First-principles data

crystal  symmetry  method  bulk modulus K [GPa]  expt.
fluorite-type AuIn2  -  r2SCAN  68  -
K2Ca(SeO3)2  No. 166  r²SCAN+rVV10  48  -
AlAsO4  P3121  r2SCAN  35  bulk modulus 36 GPa (low-quartz type, single crystal, single-crystal X-ray diffraction in diamond-anvil cell)
La8Ge5S  No. 82  r2SCAN  53  -
AlHf4N3  No. 194  r2SCAN  205  -
Ti8GeSi7  P-1  r2SCAN  152  -
Er2CuAl3  No. 166  r2SCAN  91  -
ε-FeSi-type NiSi  -  r2SCAN  204  bulk modulus 161 GPa (powder, diamond anvil cell XRD at room temperature)
Ti6AlSn  No. 187  r2SCAN  124  -
CaBiO2I  No. 107  r²SCAN+rVV10  50  -
Ge(TeO3)2  No. 14  r2SCAN  39  -
La5Os2O12  No. 12  r2SCAN  150  -